First-principles data

Ruddlesden-Popper Sr2TiO4, (001) plane strained biaxially by +1% / PBEsol / static permittivity 112 [observed: unstrained Sr2TiO4 (I4/mmm): static permittivity 42 (polycrystal, microwave dielectric measurement)]
tetragonal NaAlSiSe4 (I-4) / PBEsol / static permittivity 9